## triclinic In₄Hf₂PbO₁₂ (P1)
MGGAC results
remark: doubtful
hole mass (harmonic mean over directions): 2.378 m_e

## orthorhombic copper germanium selenide (Cmc2₁), -0.5% isotropic strain within the (010) plane
HSE06 results
volume: 22 Å³ per atom
experiment: unstrained Cu2GeSe3 (Cc): volume = 21.48 Å³/atom (293 K, diffraction)

## tetragonal Tl₂NbO₃F (I4mm), uniaxial strain ε = -1.5% along [100]
SCAN+rVV10 results
calculated smallest direct gap: 3.026 eV

## trigonal Ru₇Rh₂Ni (P3m1), -1.5% isotropic strain within the (0001) plane
HISS results
calculated band gap: 0.0 eV

## Nb2MnPt9 (P4/mmm)
HSE06 results
density of states within about 0.4 eV of the Fermi level: 0.300 states/eV per atom
spin polarisation near the Fermi level: 1.98 %
largest spin moment on one atom: 4.489 μB

## cubic IrPd₃ (Pm3̄m)
PBEsol results
bulk modulus: 250 GPa

## Ca5Ga4Pb (P4/mmm)
PBEsol results
density of states within about 0.2 eV of the Fermi level: 0.425 states/eV per atom

## trigonal Zr₃TiC₂Sn₂ (P3m1)
r2SCAN results
volume: 17 Å³ per atom

## SrCoCuGe2 (I-4m2)
vdW-DF-cx results
density of states within about 0.2 eV of the Fermi level: 0.743 states/eV per atom
spin polarisation near the Fermi level: -17.43 %
largest spin moment on one atom: 0.584 μB

## tetragonal PuRh₂Si₂ (I4/mmm), +2% isotropic strain within the (100) plane
PBEsol results
remark: not the ground state
lattice constant c: 10.27 Å
density: 10.27 g/cm³
mean distance to the nearest neighbour: 2.515 Å
shortest distance from Si to its first shell of neighbours: 2.372 Å
longest distance from Si to its first shell of neighbours: 2.501 Å
strain normal to the (100) plane: -1.790 %

## tetragonal Ir₃Co (I4/mmm), uniaxial strain ε = +2% along [001]
PBEsol results
magnetic moment: 0.3 μB per atom

## NiCuPTe2 (Cmc21)
PBEsol results
density of states within about 0.2 eV of the Fermi level: 0.468 states/eV per atom

## trigonal LiNiO₆I (P312)
PBEsol results
calculated smallest direct gap: 1.279 eV

## tetragonal Tl₃SeO₄F (I4/mcm), uniaxial strain ε = +2.4% along [001]
r2SCAN results
lattice constant a: 7.477 Å
lattice constant c: 12.12 Å
density: 7.601 g/cm³
mean distance to the nearest neighbour: 2.163 Å
shortest distance from O to its first shell of neighbours: 1.662 Å
longest distance from O to its first shell of neighbours: 1.662 Å

## hexagonal LiZnGe (P6₃/mmc)
optB88-vdW results
formation energy: -0.2 eV per atom

## tetragonal CdNbPt₂ (P4/mmm)
PBEsol results
formation energy: -0.6 eV per atom

## monoclinic Nb₄Mo₈IrRh₃ (Cm), +3% isotropic strain within the (001) plane
r2SCAN results
calculated band gap: 0.0 eV

## cubic TiV₂Mo (Fm3̄m)
MACE-MPA-0 (machine-learned potential) results
formation energy: 0.0 eV per atom

## hexagonal CePd₂Zn₃ (P6/mmm)
PBEsol results
volume: 17 Å³ per atom

## tetragonal Mn₂FeCoC₄ (I4̄), uniaxial strain ε = -3.6% along [001]
HSE06 results
density of states within about 0.2 eV of the Fermi level: 0.243 states/eV per atom
spin polarisation near the Fermi level: 16.11 %
largest spin moment on one atom: 2.831 μB

## rhombohedral Ga₆AlAs₆Sb (R3m)
PET-OMat-S+D3(BJ) (machine-learned potential) results
bulk modulus: 63 GPa

## orthorhombic TaNb₂Si₆ (I2₁2₁2₁), I212121 ordering, 67% unlike pairs
vdW-DF-cx results
density of states within about 0.4 eV of the Fermi level: 0.313 states/eV per atom

## orthorhombic Hf₅ZrGa₂O₂ (Amm2)
HSE06 results
formation energy: -1.3 eV per atom

## Li2ThN2 (P-3m1)
PBEsol results
volume: 13 Å³ per atom
experiment: Li2ThN2 (P-3): volume = 13.11 Å³/atom (diffraction)

## monoclinic TiAsTe₄ (P2/m)
LDA results
density of states within about 0.2 eV of the Fermi level: 0.512 states/eV per atom

## C31H19N3 (Cc), at 1.5 GPa
rVV10 results
electron effective mass: 4.80 electron masses

## cubic Ba₂IrPtO₆ (Fm3̄m)
BLYP results
density of states within about 0.2 eV of the Fermi level: 1.321 states/eV per atom

## MoIr3 (Cmcm), on the lattice of MnIr3
PBEsol results
density of states within about 0.4 eV of the Fermi level: 0.544 states/eV per atom

## MnAs2Se2 (P-3m1)
rev-vdW-DF2 results
magnetic moment: 0.4 μB per atom

## trigonal Pb₇SiC₄ (P3m1), at 4 GPa
MS-PBEl results
calculated band gap: 0.0 eV

## rhombohedral K₂ScTlCl₆ (R3), R3 ordering, 30% unlike pairs
PET-OMat-S (machine-learned potential) results
energy relative to the R3 order with 100% unlike pairs: -0.771 meV/atom

## InBr (Fm-3m)
PBEsol results
volume: 34 Å³ per atom
experiment: InBr (Cmcm): volume = 32.67 Å³/atom (diffraction)